* monoclinic RbKLa2Se4 [#12]: PET-OMat-S+D3(BJ) (machine-learned potential) formation energy from the elements -1.8 eV atom⁻¹
* rhombohedral SnPbGe2 [#160]: r²SCAN formation energy from the elements 0.1 eV atom⁻¹
* rhombohedral AgGaSeTe [#160]: DFT-LDA electronic density of states near the Fermi level (within about 0.2 eV) 0.679 states/eV per atom, Fermi-surface average of v_F 4.642 10⁵ m/s
* hexagonal InY6Li [#187]: GGA-PBE density 4.632 g/cm³, average nearest-neighbor distance ⟨d_NN⟩ 3.390 Å, lattice parameter a 7.014 Å, unit-cell parameter c 5.512 Å, average of the 12 shortest interatomic distances from the In site 3.449 Å
* spinel CoCr2O4 [Fd-3m]: r²SCAN cell volume per atom 10 A^3/atom; vs experiment: volume 10.34 Å³/atom (diffraction)
* BaSrHf2O6 [P4/mmm]: GGA-PBEsol cell volume per atom 14 A^3/atom
* Cd3Hg2S3Se2 [R3m], -1% biaxial strain in the (0001) plane: PBEsol+D3 cell volume per atom 25 A^3/atom
* tetragonal BaCuSF [#129]: PET-MAD-S 1.6 (machine-learned potential) lowest Γ-point phonon frequency excluding acoustic modes (imaginary reported as negative) 51.45 1/cm
* rhombohedral YScO3 [#148]: DFT-LDA cell volume per atom 12 A^3/atom
* monoclinic MgCdZnO3 [#8], +2% uniaxial strain parallel to [001]: HSE06@PBE computed band-gap energy 2.4 eV
* SrCo9P5 [P63/mmc]: GGA-PBE largest on-site spin moment 0.000 μB
* AgBiO2 [R-3m], +1.5% biaxial strain in the (0001) plane: B3LYP+SOC computed band-gap energy 1.9 eV
* VOBr, sheet, +1.5% biaxial strain in its plane: HSE (remark: doubtful: this k-mesh is coarse for a metal) IP 7.0 eV
* ordered SnS1.8Se0.2, two-dimensional structure, both in-plane lattice constants changed by +3%: GGA-PBEsol (remark: doubtful) m_e* 0.39 m0
* orthorhombic CaMgCo2Al8 [#65]: GGA-PBEsol (remark: doubtful: it includes the strain energy of another functional's geometry) formation energy from the elements -0.3 eV atom⁻¹
* monoclinic BiNbSe4 [#8]: SCAN electronic density of states near the Fermi level (within about 0.2 eV) 0.207 states/eV per atom
* rhombohedral Li4MnCo3O8 [#166]: r²SCAN largest on-site spin moment 2.841 μB
* InGaS2 [P63mc]: PET-OMAD-S+D3(BJ) (machine-learned potential) VRH shear modulus G 21.69 GPa, VRH Young's modulus 55.38 GPa, elastic tensor component C11 95.68 GPa, elastic tensor component C12 34.54 GPa, elastic tensor component C13 18.06 GPa, elastic tensor component C33 57.01 GPa
* orthorhombic ordered Cd0.5Zn0.5Te [#31], +2% (001) biaxial strain: MACE-MPA-0 (machine-learned potential) energy relative to the unstrained structure 6.423 meV per atom, mean biaxial stress (tension positive) 1.508 GPa
* monoclinic Cd3ZnSSe3 [#6]: PW91 computed minimum direct band gap 0.618 eV
* anatase TiO2 [I41/amd], started as C2/c: revPBE (remark: doubtful: it includes the strain energy of another functional's geometry) formation energy from the elements -2.9 eV atom⁻¹; vs experiment: formation enthalpy -938.92 kJ/mol, or -3.2438 eV/atom (anatase, 298 K)
* hexagonal Cu2CdSn [#187], +2.4% (11-20) biaxial strain: r²SCAN electronic density of states near the Fermi level (within about 0.2 eV) 0.444 states/eV per atom, Fermi-surface average of v_F 9.805 10⁵ m/s
* rhombohedral MnFeBr6 [#146]: rev-vdW-DF2 formation energy from the elements -0.8 eV atom⁻¹
* tetragonal AlNbO4 [#115]: GW (G₀W₀@PBE) computed minimum direct band gap 3.451 eV